DFT results

| crystal | space group | case | experiment | theory | remark | result |
|---|---|---|---|---|---|---|
| Fe$_8$GaGe$_2$ | Immm | - | - | PBEsol | doubtful: it relaxed to a cell whose proportions differ from the given one's by over 8% | bulk modulus 178 GPa |
| SSbSc | P4/nmm | +4.5% strain applied along the [001] axis | - | HSE12 | - | calculated band gap 0.00 eV |
| Al$_2$BiIrO$_8$ | Cmmm | - | - | HSE06 | - | largest spin moment on one atom 1.187 μB |
| Sn3FeNi12 | P4/mmm | - | - | MACE-MPA-0 (machine-learned potential) | - | lowest optical phonon at the zone centre (negative if imaginary) 72.10 cm⁻¹ |
| FeMn$_2$Nb | P4/mmm | - | - | MS1 | doubtful: it includes the strain energy of another functional's geometry | energy of formation 0.14 eV per atom |
| GaInS$_3$ | P6$_1$ | -1.5% strain applied along the [0001] axis | unstrained GaInS3 (P61): band gap = 2.73 eV (imaging spectroscopic ellipsometry) | WC | - | calculated smallest direct gap 2.083 eV |
| HfO$_8$Sn$_3$ | Cmmm | -0.75% (100) biaxial strain | - | PBEsol | - | static permittivity 14.2 |
| CoIr$_9$Ru$_2$ | P4/mmm | - | - | PBEsol+SOC | - | density of states within about 0.4 eV of the Fermi level 1.005 states/eV per atom; largest orbital moment on one atom, in size 0.023 μB |
| Cs2RbFeF6 | I4/m | spins ferromagnetic | - | HSE06 | - | net moment 0.50 μB per atom |
| CuMoRuW | Pmm2 | - | - | r2SCAN | - | lattice constant a 2.759 Å; lattice constant b 4.349 Å; lattice constant c 4.742 Å; density 12.97 g/cm³; mean distance to the nearest neighbour 2.674 Å; shortest distance from W to its first shell of neighbours 2.705 Å |
| Cu$_3$Sn | P6$_3$/mmc | +2.4% (11-20) biaxial strain | - | OFR2 | - | density of states within about 0.2 eV of the Fermi level 0.284 states/eV per atom; energy relative to the unstrained cell 7.705 meV/atom; mean in-plane stress, positive in tension 3.430 GPa |
| MgVO3 | Cmcm | - | - | r2SCAN | - | mean electron mass 2.34 electron masses |
| AuCu$_2$FrS$_2$ | C2/m | - | - | PBEsol | - | energy of formation -0.48 eV per atom |
| La3FeO6 | Cmc21 | - | - | PBEsol | - | volume 15.4 Å³ per atom |
| S$_2$V | Pa-3 | - | - | rev-vdW-DF2 | - | transverse speed of sound in a polycrystal 4.087 km/s; elastic Debye temperature 528.8 K |
| Y4Zn4AlPb | P4/m | -1.6% biaxial strain in the (100) plane | - | PBEsol | - | density of states within about 0.2 eV of the Fermi level 0.676 states/eV per atom; energy relative to the unstrained cell 5.008 meV/atom; mean in-plane stress, positive in tension -2.334 GPa |
| CdIn$_2$O$_6$Si | R3 | +1.5% strain applied along the [0001] axis | - | PBEsol | - | energy relative to the unstrained cell 1.474 meV/atom; uniaxial stress, positive in tension 3.019 GPa |
| Ba$_2$Hf$_3$O$_9$Sr | Cmmm | - | - | vdW-DF-C09 | - | energy of formation -3.71 eV per atom |
| SnZnS2 | P63mc | on the lattice of SnZnSe2 | - | evGW0@r²SCAN | - | calculated band gap 1.82 eV |
| GeO$_4$Zr | I4$_1$/a | - | a = 4.87, c = 10.57 Å (scheelite type) | HSE06 | - | lattice constant a 4.863 Å; lattice constant c 10.55 Å; density 6.065 g/cm³; mean distance to the nearest neighbour 1.829 Å; shortest distance from O to its first shell of neighbours 1.767 Å; longest distance from O to its first shell of neighbours 1.767 Å |
| Ga$_2$MgTe$_4$ | C2 | - | - | r2SCAN | - | volume 32.6 Å³ per atom |
| GaIn$_3$SSe$_2$Te | P1 | - | - | SOGGA11 | - | calculated band gap 0.92 eV |
| Nb2W5 | R-3m | +2% biaxial strain in the (11-20) plane | - | mBEEF | - | density of states within about 0.2 eV of the Fermi level 0.416 states/eV per atom |
| Pb2Mg6Se4Te3S | Fmm2 | -2% biaxial strain in the (001) plane | - | PBEsol | - | mean electron mass 0.36 electron masses |
| IrTe$_3$Y$_4$ | I4/mmm | - | - | OFR2 | doubtful: it includes the strain energy of another functional's geometry | energy of formation -1.14 eV per atom |
| HfS$_8$SnTi$_2$ | P3m1 | - | - | r²SCAN+rVV10 | - | volume 21.0 Å³ per atom |
| MgCdSe2 | I-42d | - | - | DD-RSH-CAM | - | calculated band gap 2.95 eV |
| Fe11Si5 | Pm-3m | - | - | LDA | - | net moment 0.73 μB per atom |
| Ge$_2$MoSi$_4$Ti$_2$ | C222 | -1.5% (100) biaxial strain | - | PBEsol | - | volume 13.8 Å³ per atom |
| PtS$_{10}$Sn$_4$ | C2/m | - | - | rev-vdW-DF2 | - | mean electron mass 0.51 electron masses |
| La$_2$MgO$_5$Pb | Immm | - | - | DD-r²SCANH | - | calculated smallest direct gap 3.560 eV |
| Li2InBiBr6 | R-3 | - | - | PBEsol | - | energy of formation -1.17 eV per atom |